Calculations on HgSbNI2 (Amm2, no. 38) with LAK yield a theoretical lowest direct bandgap of 1.826 eV.

Calculations on Sc4PO4Cl (C2/m, no. 12) with LDA yield a theoretical lowest direct bandgap of 0.761 eV.

With HSE06, we obtain for HfTiO4 (Pc, no. 7) (-1.5% axial strain in the [001] direction) a theoretical lowest direct bandgap of 5.141 eV.

With HSE06, we obtain for a free-standing 2D crystal of W2Mo2S7Se a theoretical lowest direct bandgap of 2.204 eV.

With r2SCAN, we obtain for HfZrO4 (Cmmm, no. 65) a theoretical lowest direct bandgap of 4.142 eV.

Calculations on InBN2 (R3m, no. 160) (at a pressure of 2 GPa) with HSE06@PBE yield a theoretical lowest direct bandgap of 1.831 eV.

Calculations on LiNbO3 (R3m, no. 160) with AM05 yield a theoretical lowest direct bandgap of 3.706 eV. Experimentally, LiNbO3 (R3c) has a smallest direct gap of 3.8 eV (single crystal, optical absorption).

Calculations on AlTaO4 (Cmc21) (-0.75% biaxial strain in the (001) plane) with r2SCAN yield a theoretical lowest direct bandgap of 4.000 eV.

Calculations on Mg6TeSO12 (R-3, no. 148) with PBE0@PBE yield a theoretical lowest direct bandgap of 5.863 eV.

Calculations on SrC2-II (C2/c) (-1% uniaxial strain along [001]) with LDA yield a theoretical lowest direct bandgap of 2.192 eV.

With r2SCAN+rVV10, we obtain for GeSi3O8 (P-4, no. 81) a theoretical lowest direct bandgap of 5.748 eV.

Calculations on RuFe3Si4 (R3, no. 146) (biaxial ε∥ = -0.5%, (0001) plane) with GW (G₀W₀@PBE) (remark: doubtful: the gap is so narrow that the bands may be crossed or inverted) yield a theoretical lowest direct bandgap of 0.139 eV.

Calculations on NaNbS2 (P63/mmc) (-1.5% biaxial strain in the (0001) plane) with GW (G₀W₀@PBE) yield a theoretical lowest direct bandgap of 1.814 eV.

Calculations on rock-salt AgCl (Fm-3m) (+3% uniaxial strain along [001]) with r2SCAN yield a theoretical lowest direct bandgap of 3.550 eV. Experimentally, unstrained AgCl (Fm-3m) has a smallest direct gap of 5.15 eV (single crystal, direct transition at zone centre).

Calculations on TaSbO5 (Cmcm) with mBJ yield a theoretical lowest direct bandgap of 2.455 eV.

Calculations on GaP (P6_3mc, no. 186) (at the lattice parameters of GaAs) with PW91 yield a theoretical lowest direct bandgap of 0.532 eV. Experimentally, GaP (wurtzite, P63mc) has a band gap of 2.13 eV (nanostructure, 4 K).

With HSEsol, we obtain for YSc2N3 (C2/c) a theoretical lowest direct bandgap of 1.685 eV.

Calculations on HfZrCl8 (P2, no. 3) with PBE0 yield a theoretical lowest direct bandgap of 5.673 eV.

Calculations on Na2O (Pn-3m, no. 224) (at a pressure of 2 GPa) with PBEsol yield a theoretical lowest direct bandgap of 0.705 eV.

Calculations on Li2SO4 (Fddd) with B3LYP yield a theoretical lowest direct bandgap of 8.513 eV.

With RPBE, we obtain for Ru4SnSi3 (R3) (on the lattice of Ru4GeSi3) (remark: doubtful: the gap is so narrow that the bands may be crossed or inverted) a theoretical lowest direct bandgap of 0.174 eV.

Calculations on PbBr2 (Cmce, no. 64) (+3% equibiaxial strain in (001), other strain components zero) with PBE0@PBE yield a theoretical lowest direct bandgap of 4.271 eV. In the lab, unstrained PbBr2 (Pnma) shows a band gap of 4.1 eV (8 K, two-photon excitation spectroscopy).

Calculations on a free-standing 2D crystal of SnSe (strained +2% along both in-plane axes) with HSE06@PBE yield a theoretical lowest direct bandgap of 1.301 eV.

With HSE06@PBE, we obtain for MgHgBr4 (P-4m2) a theoretical lowest direct bandgap of 3.104 eV.

With PBE, we obtain for Al8P7As (R3m, no. 160) a theoretical lowest direct bandgap of 2.259 eV.

Calculations on lonsdaleite (C) (P63/mmc) (at 4 GPa) with PBEsol yield a theoretical lowest direct bandgap of 4.925 eV. Experimentally, C (diamond, Fd-3m) at ambient pressure has a smallest direct gap of 7.3 eV (Γ25'v to Γ15c).

Calculations on SrPbCl4 (R-3m, no. 166) (+1.5% axial strain in the [11-20] direction) with LDA yield a theoretical lowest direct bandgap of 4.039 eV.

Calculations on In2PAs (F-43m, no. 216) (-2.4% equibiaxial strain in (001), other strain components zero) with PBEsol yield a theoretical lowest direct bandgap of 0.268 eV.

Calculations on Al2PAs (R3m) with WC yield a theoretical lowest direct bandgap of 2.172 eV.

With SCAN, we obtain for tetragonal Ruddlesden-Popper Sr3Hf2O7 (I4/mmm) (at 6 GPa) a theoretical lowest direct bandgap of 4.415 eV.

With PBEsol, we obtain for BaSnHf2O6 (P4/mmm, no. 123) a theoretical lowest direct bandgap of 3.144 eV.

Calculations on GaAlPSb (Pmm2, no. 25) (shear strain of +6.75% between the [010] and [001] directions) with PBE0@PBE (remark: doubtful: the step to a band edge, which was taken from another method's bands, may not hold here) yield a theoretical lowest direct bandgap of 1.536 eV.